DFT results

| Crystal | Space group | System | Functional | Remark | Result | experimental value |
|---|---|---|---|---|---|---|
| ordered Ba₁.₅Sr₀.₅HfO₄ | #38 | - | DFT-PBEsol | - | hole mass (harmonic mean over directions) 1.562 m_e | - |
| In₃Al₂GaSe₄Te₂ | - | 2D sheet, uniaxial ε = +3% along the shortest lattice translation | PBE+D4 | - | mean electron mass 0.21 m_e | - |
| ordered Sc₀.₅Ga₀.₅N | #123 | - | PET-OMat-S (machine-learned potential) | - | bulk modulus 191 GPa | - |
| face-centered cubic Pt | - | - | DFT (LDA) | - | volume 14.8 Å³/atom | volume 15.09 Å³/atom (diffraction) |
| CrMoN₂ | #123 | - | SevenNet-l3i5 (machine-learned potential) | - | elastic constant C11 362.2 GPa; elastic constant C12 432.9 GPa; elastic constant C13 175.4 GPa; elastic constant C33 536.5 GPa; elastic constant C44 -14.21 GPa | - |
| MnRhCd₂ | #225 | - | MACE-MPA-0 (machine-learned potential) | - | lowest optical phonon at the zone centre (negative if imaginary) 112.0 cm⁻¹ | - |
| hcp Pd | P63/mmc | - | DFT-PBE | without LO-TO splitting | top optical phonon 208 cm-1 | - |
| LaAgPb₅ | #123 | +1.5% (001) biaxial strain | DFT-PBEsol | doubtful | energy relative to the unstrained cell 1.442 meV/atom | - |
| ordered Al₀.₄Sc₀.₆N | #12 | - | MACE-MPA-0 (machine-learned potential) | - | lowest optical phonon at the zone centre (negative if imaginary) 115.5 cm⁻¹ | - |
| NbW | #65 | - | WC | - | volume 16.6 Å³/atom | - |
| HfZr2S6 | P-3m1 | -4.5% biaxial strain in the (0001) plane | PET-OMat-S+D3(BJ) (machine-learned potential) | - | energy relative to the unstrained cell 35.76 meV/atom; mean in-plane stress, positive in tension -2.869 GPa | - |
| GeTiO₄ | #216 | - | DFT-PBEsol | - | lattice constant a 8.160 Å; density 2.256 g/cm³ | - |
| ordered Hg₀.₅Zn₀.₅Se | #160 | - | DFT-PBEsol | without LO-TO splitting | top optical phonon 209 cm-1 | - |
| Mg₃S₂Te | #156 | - | PET-OMAD-S (machine-learned potential) | - | lowest optical phonon at the zone centre (negative if imaginary) 44.18 cm⁻¹ | - |
| Zr₃CrN₄ | #221 | - | DFT-PBEsol | - | density of states within about 0.2 eV of the Fermi level 0.348 states/eV per atom; spin polarisation near the Fermi level 8.69 %; largest spin moment on one atom 2.898 μB | - |
| MgLa2Ni2 | P4/mbm | +2% biaxial strain in the (001) plane | DFT-PBEsol | - | lattice constant a 7.640 Å; lattice constant c 3.773 Å; density 6.326 g/cm³; mean distance to the nearest neighbour 2.831 Å; shortest distance from La to its first shell of neighbours 2.935 Å; longest distance from La to its first shell of neighbours 2.945 Å | unstrained MgLa2Ni2 (Mo2FeB2 type, P4/mbm): a = 7.645 Å |
| VWSi₄ | #65 | uniaxially strained by +1% along [100] | DFT (LDA) | - | density of states within about 0.2 eV of the Fermi level 0.327 states/eV per atom | - |
| Si₅C₇ | #38 | - | r2SCAN+rVV10 | - | lattice constant a 6.822 Å; lattice constant b 2.847 Å; lattice constant c 16.44 Å; density 2.335 g/cm³; mean distance to the nearest neighbour 1.605 Å; shortest distance from C to its first shell of neighbours 1.452 Å | - |
| B5P2As2Sb | I-4m2 | - | PET-OMAD-S+D3(BJ) (machine-learned potential) | - | volume 13.2 Å³/atom | - |
| CrMnPBi | #156 | - | DFT-PBE | - | net moment 1.20 μB/atom | - |
| Ir2CoAl3 | C2/m | +1.2% uniaxial strain along [010] | DFT-PBEsol | doubtful | density of states within about 0.4 eV of the Fermi level 0.339 states/eV per atom; spin polarisation near the Fermi level 8.64 % | - |
| TaWSe₂Te₂ | #187 | under an applied pressure of 4 GPa | DFT-PBE | - | density of states within about 0.2 eV of the Fermi level 0.509 states/eV per atom | - |
| SnSi11 | P-4m2 | +1% biaxial strain in the (001) plane | DFT-PBEsol | - | volume 21.3 Å³/atom | - |
| PbGe4Si7 | Cm | - | SevenNet-0 (machine-learned potential) | - | bulk modulus 62 GPa | - |
| ordered Ge₂.₅Si₀.₅C | #160 | +2% (0001) biaxial strain | GFN1-xTB (tight binding) | - | volume 18.7 Å³/atom | - |
| ordered ScGa₀.₅Al₀.₅O₃ | #146 | -1.5% (0001) biaxial strain | DFT (LDA) | - | mean electron mass 2.24 m_e | - |
| YGaAlN₃ | #8 | - | DFT-PBE | without LO-TO splitting | top optical phonon 696 cm-1 | - |
| Pb₂HfSnO₆ | #123 | - | DFT-PBEsol | - | energy of formation -2.05 eV/atom | - |
| Sr₄ScNbO₈ | #12 | - | DFT-PBE | doubtful | mean electron mass 0.75 m_e | - |
| ordered Mg₀.₇₅Zn₀.₂₅O | #65 | uniaxial strain ∥ [010]: -2.4%, transverse dimensions constant | DFT-PBE | - | calculated band gap 3.29 eV | - |
| Sc₂RuBiO₆ | #146 | - | DFT-PBEsol | - | volume 12.4 Å³/atom | - |
| MgI₂ | #166 | - | r2SCAN+D4 | - | bulk modulus 16 GPa | - |